Measurements on NaScO2 (R-3m) at ambient pressure find a volume of 11.77 Å³/atom (diffraction). O3-NaScO2 (at a pressure of 2 GPa) was studied in DFT (PBEsol), where its volume equals 11.3 Å3/atom. Experiment gives unstrained K (Im-3m) a volume of 72.23 Å³/atom (78 K, diffraction). Within DFT (PBEsol), bcc K ((110)-plane biaxial strain: -0.8%) is found to have a volume of 70.4 Å3/atom.